DFT results

| crystal | space group | case | functional | remark | result | experimental value |
|---|---|---|---|---|---|---|
| CaYPt$_{4}$Sn$_{2}$ | P-6m2 | gold incorporated on the platinum sublattice (Au$_{Pt}$) (next to 3 Ca, 4 Pt, 3 Sn and 1 Y), 1 in 16 | AM05 | doubtful: it includes the strain energy of another functional's geometry | substitutional energy 0.30 eV | - |
| Ta$_{5}$NbRu$_{6}$ | C2/m | neutral missing tantalum atom (v$_{Ta}$) (site 1 of 3), 24-atom cell | mBEEF | - | electronic DOS in a window of about ±0.4 eV centered on the Fermi energy 0.699 states/eV per atom | - |
| BaMgS$_{2}$O$_{8}$ | R-3 | - | PBEsol | - | incompressibility 55 GPa | - |
| Pt$_{2}$Ni$_{3}$ | I4/mmm | gallium incorporated on the platinum sublattice (Ga$_{Pt}$), 1 in 10 | r²SCAN | - | lattice constant a 2.663 Å; c 17.69 Å; average bond length at the dopant site (12 nearest neighbors) 2.691 Å; relative change in mean atomic volume -0.462 % | - |
| Ti3C2Si | P63/mmc | Pt substituting for Ti (3-fold site), 1 in 24 | r²SCAN-L | doubtful: it includes the strain energy of another functional's geometry | substitutional energy 3.03 eV | - |
| Hf2NbVN4 | Cm | (010) surface, 4.7 Å film | r²SCAN+rVV10 | - | vacuum work function 3.65 eV | - |
| alpha-strontium cyanamide | - | lead incorporated on the strontium sublattice (Pb$_{Sr}$), 1 in 8 | HSE06 | - | lattice constant a 12.48 Å; unit-cell edge length b 3.980 Å; c 5.429 Å; average bond length at the dopant site (6 nearest neighbors) 2.684 Å; relative change in mean atomic volume 0.508 % | - |
| scheelite-type calcium molybdate | - | palladium incorporated on the molybdenum sublattice (Pd$_{Mo}$), 1 in 4 | B1WC | doubtful | computed largest energy gap near the Fermi level 2.135 eV | undoped CaMoO4 (I41/a): band gap 4.76 eV (single crystal, optical absorption edge) |
| NaAlP$_{2}$Se$_{6}$ | C2 | 2D form, 1 layer | HSE06+D3 | - | computed band gap 3.21 eV | - |
| RbBeF$_{3}$ | P2$_{1}$2$_{1}$2$_{1}$ | neutral hydrogen at an interstitial site (H$_{i}$), 40-atom cell, from the pure elements | HSE06 | - | defect formation energy 2.43 eV | - |
| Y4Cd2MgZnAs4O4 | I-42m | - | HSE06 | - | computed band gap 1.73 eV | - |
| Ag1 Cl6 Fr2 In1 | Fm-3m | Zn_In center, 1/4 substitution | r²SCAN | doubtful | net spin magnetic moment per cell 0.250 Bohr magnetons; largest on-site spin moment 0.033 Bohr magnetons | - |